rhombohedral Sb2Se3 (space group R-3m) by r2SCAN+D4 => volume 27.3 Å³/atom; vs lab value: Sb2Se3 (Pnma): volume 27.09 Å³/atom (diffraction)